Simulation summary

At the PBEsol level, Ta2FeMnO8 (space group Cm) shows an atomic volume of 12.5 Å³/atom.

At the PBE level, cubic palladium diselenide shows an atomic volume of 20.5 Å³/atom. Measurements on PdSe2 (Pbca) find a volume of 21.20 Å³/atom (diffraction).